* SrCa₂Zr₃N₆ (C2/m): DFT (PBEsol) theoretical E_gap 0.32 eV
* CuAgZnGeS₄ (I4̄), [110], [001] shear strain component = +1.12%: HSE06 hybrid DFT theoretical E_gap 1.61 eV
* TaP (I4₁md), -2.4% strain along the [110] axis, no transverse cell relaxation: DFT (PBEsol) theoretical E_gap 0.00 eV [measured: unstrained TaP (I41md): band gap = 0 eV (metallic, no gap)]
* Zr3B4 (Immm), on the lattice of Nb3B4: r2SCAN meta-GGA theoretical E_gap 0.00 eV
* BiCuSeO (P4/nmm), at 3 GPa: LDA+SOC (remark: doubtful: the gap is so narrow that the bands may be crossed or inverted) theoretical E_gap 0.03 eV [measured: BiCuSeO (ZrSiCuAs type, P4/nmm) at ambient pressure: band gap = 0.8 eV (indirect)]
* V₂CN (Amm2), with the lattice vectors of Ta₂CN: HSE06 hybrid DFT theoretical E_gap 0.00 eV
* zinc-blende CdO, at 3 gigapascals: HSE06 hybrid DFT theoretical E_gap 1.01 eV [measured: CdO (Fm-3m) at ambient pressure: band gap = 0.84 eV (100 K, thermoreflectance)]
* Ba₂CdWO₆ (I4/m), at 6 gigapascals: TASK theoretical E_gap 3.95 eV
* CdHg3STe3 (Amm2): HSE06 hybrid DFT theoretical E_gap 0.19 eV
* ordered Cd₀.₅Mg₀.₅S (Pmn2₁): vdW-DF3-opt1 theoretical E_gap 1.83 eV
* Li₂TlGaTe₄ (I4̄): GW (G₀W₀@PBEsol) theoretical E_gap 1.72 eV
* Ca₂Pb₃Bi₂O₂ (P4̄m2): HSE06 hybrid DFT (remark: doubtful) theoretical E_gap 0.28 eV
* CsTiO₆I (P312), -1% equibiaxial strain in (0001): PBEsol0 theoretical E_gap 4.47 eV
* ordered Cd₀.₅Hg₀.₅Se (P3m1), SL with (m, n) = (3, 3): SCAN0 theoretical E_gap 1.17 eV
* Li₂TiI₆ (R3̄): HSE06+D3 theoretical E_gap 1.83 eV
* MgLu₂GeO₆ (R3): B3PW91 theoretical E_gap 6.26 eV
* Lu₂S₂Te (Immm): AK13 theoretical E_gap 2.71 eV
* CsBiIn₂Br₆ (R3): HSE06 hybrid DFT theoretical E_gap 3.06 eV
* K₂PBr₅ (I4mm), with the lattice vectors of K₂PCl₅: DFT-LDA theoretical E_gap 1.73 eV
* Ba₃Cd₂Sb₄ (C2/m): HSE06 hybrid DFT theoretical E_gap 0.00 eV
* MnCo₃Ga₄ (P4/mmm), uniaxial strain ∥ [001]: +3%: HSE06 hybrid DFT theoretical E_gap 0.00 eV
* C2H2O4 (P21/c): DD-PBE0 theoretical E_gap 7.44 eV
* V₂Pd (P4/nmm), at 6 gigapascals: HSE06 hybrid DFT theoretical E_gap 0.00 eV
* Ta₄Ru₃Al (P4/mmm): HSE06 hybrid DFT theoretical E_gap 0.00 eV
* LiAgF₂ (P6₃/mmc): LDA (VWN) theoretical E_gap 1.54 eV
* BaP₃ (C2/m), +3% equibiaxial strain in (100): r2SCAN50 theoretical E_gap 3.19 eV
* InSbS₃ (Pmn2₁), with the lattice vectors of BiSbS₃: mTASK (remark: doubtful: a control may not isolate what it is meant to, or may not be quite as described) theoretical E_gap 1.54 eV
* calcite CaCO₃ (R3̄c), +2.25% equibiaxial strain in (101̄0): DFT (PBEsol) theoretical E_gap 4.92 eV
* MoS₂ (R3m), with the lattice vectors of MoSe₂: r2SCAN+rVV10 theoretical E_gap 0.46 eV
* ordered Al₀.₇₅In₀.₂₅N (P4̄3m): revM06 theoretical E_gap 5.67 eV
* tetragonal PbTiO3 (P4mm), +2% biaxial strain in the (110) plane: DFT (PBEsol) theoretical E_gap 1.71 eV
* AgBiSeF₂ (Cmcm): HSE06 hybrid DFT theoretical E_gap 2.78 eV